With DFT-HSE06, we obtain for ordered In0.5Ga1.5O3 (R3) a theoretical smallest direct gap of 4.08 eV. Measurements on In0.5Ga1.5O3 (alloy, monoclinic beta-Ga2O3 type (dominant), C2/m) find a band gap of 4.55 eV (film).

Calculations on Zr3AlN (Cmcm) with DFT-r2SCAN yield a mean atomic volume of 17.5 A^3/atom.

Calculations on LaWO4Cl (Pnma) with DFT-HSE06 yield a theoretical energy gap of 4.73 eV.

With DFT-r2SCAN, we obtain for AgZnGaSe3 (C222_1) a clamped-ion permittivity ε∞ computed with the r2SCAN functional of 7.37.

Calculations on Ag2AlBSe4 (I-4) with DFT-r2SCAN yield a shear modulus of 18 GPa and a Young's modulus E of 49 GPa.

Calculations on CaLa2Sb2 (I4/mmm) with r²SCAN+rVV10 yield a heat of formation of -1.10 eV per atom.

With DFT-r2SCAN, we obtain for CaNdB12 (Fm-3m) a heat of formation of -0.52 eV per atom.

Calculations on Ti4Ni4Si7 (I4/mmm) with r²SCAN, from the optical spectrum yield a Drude plasma frequency of 2.19 eV.

With r²SCAN+rVV10, we obtain for Y2Ir2Sn (Immm) a mean atomic volume of 21.3 A^3/atom.

Calculations on Ga2AlAs3 (I-4m2) with r²SCAN+rVV10 yield a mass per unit volume of 4.80 g cm⁻³, an energy relative to competing phases of 3 meV per atom and an energy of cohesion of 3.66 eV per atom.

With r²SCAN+rVV10, we obtain for Ag2Te3 (Fdd2) a current spin polarisation (positive for majority spin) of 0.00 %, an RMS Fermi velocity vF,rms of 4.63 10⁵ m/s, a smallest principal value of the plasma frequency tensor of 1.96 eV, a ρλ product of 31.9 10⁻¹⁶ Ω m², a resistivity–mean free path product along the most favorable axis of 25.9 10⁻¹⁶ Ω m² and a resistivity × electron MFP, worst axis of 55.4 10⁻¹⁶ Ω m².

Calculations on AuSiP (R3m) with rev-vdW-DF2 yield a mass per unit volume of 6.96 g cm⁻³ and an energy relative to competing phases of -91 meV per atom.